{"formula": "CsSn2Br5", "sg": "Fmmm", "case": "neutral Sn vacancy, 32-atom cell", "xc": "r2SCAN0", "remark": "doubtful", "theoretical largest gap near EF [eV]": 2.623, "expt.": "undoped CsSn2Br5 (I4/mcm): band gap = 3.3 eV (powder, diffuse reflectance)"}
{"formula": "Sc3SiN", "case": "(100) slab, thickness ≈ 9 Å, indices referred to the ordered cell, In substituted for the outermost Sc", "xc": "GGA-PBEsol", "density of electronic states g(E) within roughly 0.2 eV on either side of the Fermi level [states/eV per atom]": 0.526}
{"formula": "Nb3Mo5", "sg": "Im-3m", "xc": "r2SCAN+SOC", "density of electronic states g(E) within roughly 0.4 eV on either side of the Fermi level [states/eV per atom]": 0.547}
{"formula": "LaZnC", "sg": "C2/m", "case": "Ga substituting for Zn, 1 in 8", "xc": "r2SCAN+SOC", "remark": "doubtful: it includes the strain energy of another functional's geometry", "substitution energy E_sub [eV]": -0.74}
{"formula": "CaPd6In6", "sg": "C2/m", "xc": "vdW-DF3-opt2", "density of electronic states g(E) within roughly 0.4 eV on either side of the Fermi level [states/eV per atom]": 0.474}
{"formula": "HfWSi2C4", "sg": "P3m1", "xc": "r²SCAN", "unit-cell edge length a [angstrom]": 3.215, "c-axis length [angstrom]": 10.99, "density [g/cc]": 7.877, "average nearest-neighbour interatomic distance [angstrom]": 1.947, "average distance between W and its 4 nearest neighbours [angstrom]": 2.025}
{"formula": "Ba2AuSe", "sg": "Pmmn", "case": "(0 0 1)-oriented surface, 9.4 Å thick", "xc": "SOGGA", "theoretical Eg [eV]": 0.00}
{"formula": "La3Pt3Ge", "sg": "P-1", "case": "substitutional zinc on the germanium site (Zn(Ge)), 1/4 substitution", "xc": "optB88-vdW", "density of electronic states g(E) within roughly 0.4 eV on either side of the Fermi level [states/eV per atom]": 0.737}